Simulation summary

[GGA-PBE] InGaAl2N4 (space group Cm, No. 8): theoretical band gap Eg = 1.8 eV
[DFT-LDA] Au2P3 (space group C2/m), -1.6% uniaxial strain along [010]: theoretical band gap Eg = 0.0 eV
[DFT-LDA] stishovite (SiO2) (space group P4_2/mnm, No. 136), uniaxial [110] strain of +2.4%: theoretical band gap Eg = 5.4 eV; vs measured: unstrained SiO2 (P42/mnm): optical gap 8.75 eV (single crystal, 290 K, optical absorption threshold)
[GGA-PBEsol] TaW3 (space group Pm-3n), +1% biaxial strain in the (110) plane: theoretical band gap Eg = 0.0 eV